Relaxed structures from a DFT study of Pd on B's site in BAs (F-43m)

They can include metastable forms and reference structures, such as a clean host or a free molecule. Learned potentials proposed many of the starting structures, and made any amorphous part.

A periodic cell (As27B26Pd, charge +1, net moment 2 μB), relaxed in DD-RSH-CAM with forces of up to 0.15 eV/Å left:
54
Lattice="-7.1767 0 7.1767 0 7.1767 7.1767 -7.1767 7.1767 0" pbc="T T T"
B -2.413 0.025 2.422
B -4.782 2.395 2.392
B -0.019 2.418 2.423
B -7.156 4.761 2.423
B -2.394 4.784 2.392
B -4.762 7.154 2.422
As -3.588 3.589 3.586
As -5.98 5.981 3.605
As -8.372 8.375 3.605
B -4.764 0.015 4.757
B -7.166 2.416 4.756
B -2.396 2.398 4.795
B -9.569 4.784 4.795
B -4.78 4.781 4.795
B -0.009 4.763 4.756
B -7.176 7.178 4.795
B -2.411 7.164 4.757
B -4.783 9.572 4.795
As -5.991 3.595 5.978
As -8.372 5.982 5.981
As -3.593 5.991 5.979
As -10.759 8.364 5.979
As -5.98 8.373 5.981
As -8.361 10.76 5.978
B -4.789 2.391 7.149
B -2.387 4.788 7.149
B -9.59 2.418 7.173
B -7.179 4.787 7.182
B -9.569 7.174 7.182
B -4.784 7.182 7.182
B -7.173 9.568 7.182
As -8.374 3.59 8.363
As -10.765 5.978 8.363
As -5.983 5.986 8.365
As -8.369 8.37 8.365
As -3.587 8.377 8.362
As -10.764 10.766 8.393
As -5.978 10.765 8.363
As -13.04 8.495 8.548
As -8.489 13.037 8.548
B -4.794 4.795 9.571
B -7.176 7.178 9.567
B -9.558 9.561 9.571
As -8.369 5.982 10.752
As -10.76 8.38 10.768
As -5.983 8.373 10.752
As -13.153 10.769 10.767
As -8.375 10.763 10.767
As -10.769 13.153 10.768
As -8.526 8.535 13.005
As -13.003 12.998 13.005
As -10.764 10.766 13.166
Pd -7.176 7.178 14.327
B -11.938 11.937 14.35

A periodic cell (As27B26Pd, charge +1), relaxed in DD-RSH-CAM:
54
Lattice="-7.1767 0 7.1767 0 7.1767 7.1767 -7.1767 7.1767 0" pbc="T T T"
B -2.472 2.476 0.055
B -4.704 4.703 0.055
B -2.386 0.018 2.375
B -4.798 2.377 2.444
B -7.163 4.785 2.378
B -2.377 4.802 2.444
B -4.79 7.161 2.375
As -3.588 3.59 3.604
As -5.986 5.987 3.58
As -8.366 8.369 3.58
B -7.206 2.436 4.789
B -9.564 4.791 4.79
B -4.791 4.794 4.786
B -11.935 7.158 4.797
B -7.176 7.178 4.783
B -2.417 7.197 4.797
B -9.561 9.561 4.786
B -4.788 9.565 4.79
B -7.146 11.919 4.789
As -5.996 3.613 5.977
As -8.369 5.987 5.979
As -3.606 5.997 5.979
As -10.746 8.358 5.979
As -5.983 8.368 5.979
As -8.356 10.743 5.977
B -4.78 2.401 7.126
B -2.395 4.778 7.126
B -7.182 4.799 7.192
B -9.559 7.172 7.192
B -4.793 7.183 7.192
B -7.171 9.557 7.192
As -8.382 3.618 8.385
As -10.74 5.971 8.385
As -5.986 5.99 8.382
As -8.366 8.366 8.382
As -3.612 8.385 8.385
As -13.082 8.457 8.435
As -5.97 10.738 8.385
As -10.764 10.766 8.376
As -8.446 13.076 8.435
B -7.189 2.394 9.554
B -4.786 4.785 9.566
B -7.176 7.178 9.597
B -9.566 9.57 9.566
As -13.151 10.746 10.748
As -8.378 10.786 10.748
As -8.349 5.998 10.812
As -10.774 8.383 10.754
As -6.003 8.358 10.812
As -10.754 13.15 10.754
As -8.614 8.638 13.106
As -12.915 12.894 13.106
As -10.764 10.766 13.154
Pd -7.176 7.178 14.086
